Computed values

Nb3Bi [Pm-3n]
functional: HSE06 with spin-orbit coupling
calculated energy band gap: 0.00 eV
observed: band gap 0 eV (A15, a metal, no gap)

Ba4Zr3TiO12 [P4/mmm]
functional: r2SCAN
enthalpy of formation: -3.54 eV atom⁻¹

ErNi4In [F-43m]
functional: r2SCAN
theoretical density: 10.24 g/cc
E_hull (compound itself excluded from the hull): -38 meV per atom
Fermi-level density of states: 0.73 per eV per atom

MoCrBe4 [P-3m1]
functional: r2SCAN
theoretical density: 5.11 g/cc
E_hull (compound itself excluded from the hull): 37 meV per atom
cohesion energy: 4.32 eV atom⁻¹
Fermi-level density of states: 0.09 per eV per atom

(001)-oriented Y3In5 surface [Cmcm]
functional: r2SCAN
surface energy σ: 1.03 J m-2

Ca3SbBO3 [P63/mmc]
functional: DD-r2SCANH with spin-orbit coupling
calculated energy band gap: 3.36 eV

B2 TiCo [Pm-3m]
functional: r2SCAN
maximum on-site magnetic moment: 1.41 Bohr magnetons
saturation magnetization: 0.39 T
absolute DOS spin polarization at EF: 65 %
min(E_non-FM) − EFM: 86 meV per magnetic atom

Pb3Ti2O7 [I4/mmm]
functional: HSE06
calculated energy band gap: 2.61 eV

orthorhombic CrVO4
functional: r2SCAN+rVV10
bulk elastic modulus: 111 GPa
observed: bulk modulus 63 GPa (orthorhombic CrVO4-type (phase III), 300 K, high-pressure powder XRD)

Hf4ZrN5 [I4/m]
functional: r2SCAN
enthalpy of formation: -1.90 eV atom⁻¹

CuTi16Sn3O40 [P1]
functional: r2SCAN
calculated energy band gap: 0.00 eV

TiPt6Ga [P4/mmm]
functional: r2SCAN
modulus of rigidity (G): 91 GPa
elastic modulus: 242 GPa

defect chalcopyrite ZnGa2Te4
functional: r2SCAN
remark: no self-trapped carrier was found
energy gain upon hole self-trapping: 0.00 eV

Ni4Al [P4/mmm]
functional: r2SCAN
enthalpy of formation: -0.33 eV atom⁻¹

(331)-oriented HgZn3Te4 surface [P-43m]
functional: r2SCAN+rVV10
remark: may be polar
surface energy σ: 0.50 J m-2

Ce3GaC [Pm-3m]
functional: r2SCAN
maximum on-site magnetic moment: 0.68 Bohr magnetons
saturation magnetization: 0.23 T
absolute DOS spin polarization at EF: 40 %
min(E_non-FM) − EFM: 19 meV per magnetic atom

SrCa2Al2O6 [R-3m]
functional: r2SCAN+rVV10
volume per atom: 13.9 Å³/atom

tetragonal boropollucite CsSi2BO6
functional: r2SCAN
enthalpy of formation: -2.86 eV atom⁻¹

(110)-oriented ScMo surface [Pm-3m]
functional: r2SCAN
surface energy σ: 0.51 J m-2

cubic TiS2, start: HSE06
functional: GW (G0W0 from HSE06)
calculated energy band gap: 0.41 eV
observed: TiS2 (P-3m1): band gap 0.2 eV (approximate, degenerate semiconductor)

La3SnO6 [R-3]
functional: r2SCAN+rVV10
bulk elastic modulus: 120 GPa

Y4Ga2O9 [P21/c]
functional: r2SCAN
enthalpy of formation: -3.28 eV atom⁻¹

Sc3BO6 [Cmc21]
functional: r2SCAN+rVV10
total magnetic moment per atom: 0.00 Bohr magnetons per atom

PrCoAl4 [Pmma]
functional: r2SCAN
modulus of rigidity (G): 69 GPa
elastic modulus: 166 GPa

La2I2Cl [R-3m]
functional: r2SCAN+rVV10
bulk elastic modulus: 25 GPa

Ti4ZnN2 [R-3m]
functional: r2SCAN
enthalpy of formation: -1.26 eV atom⁻¹

Zn2GaO2N [Cmc21]
functional: the study of doping limits (r2SCAN, against HSE06's band edges)
n-type doping limit (E_CBM − EF): -0.73 eV
p-type pinning level E_pin − E_VBM: 2.26 eV

Zr2Ag [I4/mmm]
functional: r2SCAN+rVV10
specific surface energy of the easiest face in its most favourable termination: 1.43 J m-2
Φ (lowest-energy face, lowest-energy termination): 3.93 eV

MnZn8 [C2/m]
functional: r2SCAN
maximum on-site magnetic moment: 3.79 Bohr magnetons
saturation magnetization: 0.00 T
absolute DOS spin polarization at EF: 0.00 %
min(E_non-FM) − EFM: -37 meV per magnetic atom

BaSrNi [C2/m]
functional: r2SCAN
remark: the magnetic order is undecided
total magnetic moment per atom: 0.00 Bohr magnetons per atom

Nb [Im-3m], no spin
functional: r2SCAN+D4
volume per atom: 17.9 Å³/atom
observed: Nb (Im-3m): volume 17.98 Å³/atom (diffraction)

Y4ZrN5 [I4/m]
functional: LDA
enthalpy of formation: -2.10 eV atom⁻¹